RP Sr2TiO4 ((001)-oriented film under -1% biaxial strain, space group I4/mmm, axes of the ideal Ruddlesden-Popper cell with a ≤ b) was studied in LDA (remark: not checked against measurements), where its lattice constant a equals 3.796 Å, its lattice constant b equals 3.796 Å, its lattice constant c equals 12.460 Å, its volume per formula unit equals 89.77 Å³ and its mean bond angle at the anions that join octahedra equals 180.0 degrees.
Within LDA, In-doped wurtzite AlN with In on 16.7% of cation sites ((0001) film, 0% biaxial strain, one Al40In8N48 SQS) (remark: not checked against measurements) is found to have a lattice constant a of 3.153 Å and a lattice constant c of 5.073 Å.
Zr5Rh2In4 (Pbam) (axes c < a < b) was studied in r²SCAN, where its lattice constant a equals 7.605 Å, its lattice constant b equals 17.477 Å and its lattice constant c equals 3.405 Å. Experiment gives it a = 7.583, b = 17.398, c = 3.374 Å (diffraction, on the paper's own axes).
Ga-doped wurtzite AlN with Ga on 33.3% of cation sites (fully relaxed, single Al32Ga16N48 SQS) was studied in HSE (remark: not checked against measurements), where its lattice constant a equals 3.130 Å and its lattice constant c equals 5.046 Å.
Within GGA-PBEsol, magnesium monoxide (Fm-3m, cubic) is found to have a lattice constant a of 4.211 Å. Experiment gives it a = 4.211 Å (periclase, powder, from sulfate calcined at 1200-1500 C, 30 nm crystallites).
tungsten mononitride (Pm-3m, cubic) was studied in r²SCAN, where its lattice constant a equals 4.107 Å.
Hf0.5Zr0.5O2:Sc (Pca2₁, 6.25% cation-site substitution, 1.56% of O sites vacant for charge balance) ((111) film, 0% biaxial strain, one Hf15Zr15Sc2O63 SQS) was studied in r²SCAN+rVV10 (remark: not checked against measurements), where its lattice constant a equals 5.237 Å, its lattice constant b equals 5.037 Å and its lattice constant c equals 5.082 Å.
Within LDA, perovskite CaTiO3 with 6 Hf for Ti in 8 formula units (one quasi-random cell, stress-free, space group P1, pseudocubic axes a ≤ b ≤ c) (remark: not checked against measurements) is found to have a lattice constant a of 3.885 Å, a lattice constant b of 3.897 Å, a lattice constant c of 3.919 Å, a volume per formula unit of 59.30 Å³, a mean bond angle at the anions that join octahedra of 146.4 degrees and a largest deviation of a cell angle from 90° of 2.0 degrees.